According to HSE06 hybrid DFT, samarium titanium germanide (SmTiGe) (I4/mmm) has a computed band gap E_g of 0.00 eV.
At the HSE06+D3 level, a 2D sheet of hafnium tin selenide (Hf₂SnSe₆) (P3̄1m) (2 layers thick) shows a computed band gap E_g of 0.81 eV.
At the OFR2 level, spinel FeRh₂S₄ shows a computed band gap E_g of 0.00 eV.
In experiments on bulk CeO2 (Fm-3m), the band gap is 3.19 eV. At the DFT (PBEsol) level, the (111) surface of ceria (CeO2) (Fm-3m) (12.5 Å film) shows a computed band gap E_g of 1.95 eV.
According to r2SCAN meta-GGA, intermetallic Fe₄IrAl₅(110) surface (P4/mmm) (8.2 Å thick) has a computed band gap E_g of 0.00 eV.
According to HSE06 hybrid DFT, a thin (101̄1)-oriented layer of intermetallic Co₂PtNi₂ (film thickness ~9 Å, plane indexed on the ordered lattice, Mn replacing the outermost Co atoms) has a computed band gap E_g of 0.00 eV.
At the HSE06 hybrid DFT level, AuZn4Ga (P4/mmm) shows a computed band gap E_g of 0.00 eV.
At the M05-2X level, In₈NP₇ (P3m1) shows a computed band gap E_g of 2.54 eV.
In experiments on bulk NaO3V (C2/c), the band gap is 3.1 eV (powder, 295 K, diffuse reflectance). At the HSE06 hybrid DFT level, alpha-NaO₃V(110) surface (13.8 Å thick) shows a computed band gap E_g of 4.56 eV.
At the HSE06 hybrid DFT level, As₄In₅P(100) surface (Imm2) (8.6 Å thick) shows a computed band gap E_g of 1.56 eV.
At the HSE06 hybrid DFT level, the (10-10) surface of Sr6RhSb2 (P-62m) (7.5 Å film) shows a computed band gap E_g of 0.00 eV.
According to optB88-vdW, the (110) surface of TaRhCuGa (F-43m) (10.8 Å film) has a computed band gap E_g of 0.00 eV.